Simulation summary

1. AlCl3F6 (R-3): r²SCAN electric field gradient Vzz at the Cl site 84.79 10²¹ V/m², Cl quadrupolar asymmetry parameter ηQ 0.00, ³⁵Cl nuclear quadrupole resonance frequency 83.75 MHz, ³⁵Cl nuclear quadrupole coupling constant 167.51 MHz
2. NaCl-type CuCl: B3LYP calculated direct band gap 3.93 eV, crystallographic density Dx 4.51 g/cm^3; vs experiment: CuCl (F-43m): density 4.19 g/cm³; CuCl (zincblende, F-43m): band gap 3.43 eV (4.2 K, direct)
3. orthorhombic perovskite MnNaF3: r²SCAN+U V/N 12.6 Å^3/atom; vs experiment: volume 12.76 Å³/atom (diffraction)
4. FePSe (P2_1/c), temperature: 300: Boltzmann equation in PET-MAD, on a structure that the potential relaxed and DFT didn't average lattice thermal conductivity at 300 K from the Boltzmann transport equation with a machine-learned potential 29.23 W/mK, phonon thermal conductivity in the direction of highest conductivity at 300 K from Boltzmann transport calculations with an ML potential 32.11 W/mK, lattice contribution to the thermal conductivity at 300 K, minimized over direction (Boltzmann equation, ML interatomic potential) 24.57 W/mK, κph anisotropy ratio (max/min, 300 K, MLFF + BTE) 1.31, average isotopically pure lattice thermal conductivity at 300 K (BTE, machine-learning potential) 31.93 W/mK, average phonon broadening relative to mode frequency at 300 K from the BTE with a machine-learning force field 0.2 %
5. TiSrO3 (Ima2): r²SCAN formation energy per atom -3.45 eV per atom; vs experiment: TiSrO3 (Pm-3m): formation enthalpy -1672.4 kJ/mol (298 K)
6. Al3CoSc3Ge2 (P-62m): isotropic Eliashberg theory in PBEsol superconducting critical temperature Tc from the isotropic Eliashberg equations 0.0 K
7. Tm4IrHg2Cd (P4/mmm): PBEsol, at 300 K with vibrations V(300 K) from PBEsol including phonons 22.34 Å^3/atom
8. SnPtF6 (R-3): r²SCAN+rVV10 V/N 14.9 Å^3/atom
9. LiGaF3 (P-1): r²SCAN formation energy per atom -2.81 eV per atom
10. beta-WB (Cmcm): r²SCAN crystallographic density Dx 15.62 g/cm^3, ΔE vs. competing phases 15 meV atom⁻¹, E_coh 7.44 eV per atom, DOS(EF) 0.38 per eV per atom; vs experiment: density 15.73 g/cm³ (orthorhombic high-temperature form); WB (tetragonal, I41/amd): cohesive energy 7.73 eV per atom (atomization energy from thermochemical data at 298 K)
11. CaCsAs (P4/nmm): r²SCAN+rVV10 crystallographic density Dx 3.78 g/cm^3, ΔE vs. competing phases -107 meV atom⁻¹, E_coh 3.10 eV per atom
12. W2In2BaO8 (R-3m): r²SCAN (remark: or more) maximum directional electron effective mass 50 m_0